DFT results

Within r2SCAN+rVV10, Na5IO6 (C2/m, monoclinic) is found to have a volume per atom of 12.0 Å³/atom.

NaLi2Au (Fm-3m) was studied in r2SCAN, where its volume per atom equals 17.8 Å³/atom.

Within r2SCAN+rVV10, NaAg2TaTe4 (I-42m, tetragonal) is found to have a volume per atom of 30.3 Å³/atom.

Within r2SCAN, Ba2MnNbO6 (I4/mmm, tetragonal) is found to have a volume per atom of 13.4 Å³/atom.

Within PBE, gamma′-Ni3Al (Pm-3m, cubic) is found to have a volume per atom of 11.3 Å³/atom.

RbNbO(SO4)2 (Pnma, orthorhombic) was studied in r2SCAN, where its volume per atom equals 15.2 Å³/atom. Measurements on it find a volume of 14.99 Å³/atom (diffraction).

Within r2SCAN, Lu2Co2I (P-6m2, hexagonal) is found to have a volume per atom of 22.4 Å³/atom.

Li8HgCd3Cl16 (C2/m) was studied in r2SCAN+rVV10, where its volume per atom equals 22.2 Å³/atom.

Within optB86b-vdW, 1T-NbS2 is found to have a volume per atom of 19.0 Å³/atom.

Ba4ZnN3F (I4mm) was studied in r2SCAN+rVV10, where its volume per atom equals 22.1 Å³/atom.

KAg2Si2 (I4/mmm, tetragonal) was studied in PBE, where its volume per atom equals 21.3 Å³/atom.

Within r2SCAN, LaPd3B (Pm-3m, cubic) is found to have a volume per atom of 16.9 Å³/atom. When it is measured, the volume is 15.13 Å³/atom (diffraction).

Ta2Si (I4/mcm, tetragonal) was studied in r2SCAN, where its volume per atom equals 16.0 Å³/atom.

Within r2SCAN+rVV10, Sr2LaN2 (R-3m, rhombohedral) is found to have a volume per atom of 24.8 Å³/atom.

Within r2SCAN, Mo3As4 (C2/m, monoclinic) is found to have a volume per atom of 17.5 Å³/atom.

Sc2RhGa (Fm-3m, cubic) was studied in r2SCAN, where its volume per atom equals 17.7 Å³/atom.

Within r2SCAN+rVV10, In2BrCl (Fm-3m, cubic) is found to have a volume per atom of 28.5 Å³/atom.

KTa2AsS2 (P63/mmc) was studied in r2SCAN+rVV10, where its volume per atom equals 18.9 Å³/atom.

LiHCO3 (C2, monoclinic) was studied in r2SCAN, where its volume per atom equals 10.1 Å³/atom.

Within r2SCAN, MnP-type WP (Pnma, orthorhombic) (no spin) is found to have a volume per atom of 14.5 Å³/atom. When WP (Pnma) is measured, the volume is 14.39 Å³/atom (diffraction).

Ir5In2GeB2 (P4/mbm, tetragonal) was studied in r2SCAN, where its volume per atom equals 13.7 Å³/atom.

Within r2SCAN, TiGeO4 (P21/c) is found to have a volume per atom of 9.9 Å³/atom.

Within r2SCAN+rVV10, Tl2C2O5 (C2/c, monoclinic) is found to have a volume per atom of 14.9 Å³/atom.

Within PBEsol, PbCl2-type ZrSb2 is found to have a volume per atom of 23.4 Å³/atom. Experimentally, ZrSb2 (Pnnm) has a volume of 24.13 Å³/atom (diffraction).